OFR2 predicts that Cl substituting for As in wurtzite GaAs (space group P63mc) (1 in 24) has a calculated largest gap near E_F of 0.526 eV and a calculated E_gap (HOMO-LUMO) of 0.000 eV. Experimentally, undoped GaAs (F-43m) has a band gap of 1.35 eV (direct). hybrid DFT (HSE06) predicts that Al3P2As (space group P3m1, trigonal) has a calculated largest gap near E_F of 2.065 eV and a calculated E_gap (HOMO-LUMO) of 2.065 eV. DFT (r2SCAN) gives a neutral In_i center in Li2AgInCl6 (lithium silver indium chloride) (space group R3, rhombohedral) (30-atom cell) a calculated largest gap near E_F of 0.958 eV and a calculated E_gap (HOMO-LUMO) of 0.000 eV. r2SCAN+D3(BJ)-ATM gives a neutral La vacancy in CsLa2CuSe4 (space group Cmcm) (32-atom cell) a calculated largest gap near E_F of 0.940 eV and a calculated E_gap (HOMO-LUMO) of 0.000 eV. HSEsol predicts that Ga2TeSe (space group P-6m2, hexagonal) has a calculated largest gap near E_F of 0.870 eV and a calculated E_gap (HOMO-LUMO) of 0.870 eV. When GaTe0.5Se0.5 (alloy, monoclinic, C2/m) is measured, the band gap is 1.8 eV (nanostructure, photoluminescence). HISS gives a Se_S center in Ag2Cu2TiS4 (silver copper titanium sulfide) (space group I-42m, tetragonal) (1 in 16) a calculated largest gap near E_F of 2.739 eV and a calculated E_gap (HOMO-LUMO) of 2.739 eV. DFT (r2SCAN) gives Be substituting for O (3-fold site) in Pb3O4 (space group Pbam) (1 in 16) a calculated largest gap near E_F of 0.305 eV and a calculated E_gap (HOMO-LUMO) of 0.305 eV. In the lab, undoped Pb3O4 (P42/mbc) shows a band gap of 2.1 eV (diffuse reflectance spectroscopy). DFT (r2SCAN) predicts that a Mn_Ti center (site 1 of 2) in La2Ti2SiO9 (space group C2/m, monoclinic) (1 in 4) has a calculated largest gap near E_F of 2.553 eV and a calculated E_gap (HOMO-LUMO) of 2.553 eV. hybrid DFT (HSE06) predicts that SrZnC2N4 (space group P21/m, monoclinic) has a calculated largest gap near E_F of 4.350 eV and a calculated E_gap (HOMO-LUMO) of 4.350 eV. DFT (PBEsol) predicts that S substituting for P (site 5 of 5) in Ba2P7I (space group P21/m) (1 in 28) (remark: doubtful) has a calculated largest gap near E_F of 0.627 eV. DSH predicts that In5GaAl2As8 (indium gallium aluminum arsenide) (space group Pm, monoclinic) has a calculated largest gap near E_F of 1.088 eV and a calculated E_gap (HOMO-LUMO) of 1.088 eV. DFT (PBEsol) gives CsCeCuS3 (cesium cerium copper sulfide) (space group Cmcm, orthorhombic) a calculated largest gap near E_F of 0.823 eV and a calculated E_gap (HOMO-LUMO) of 0.823 eV.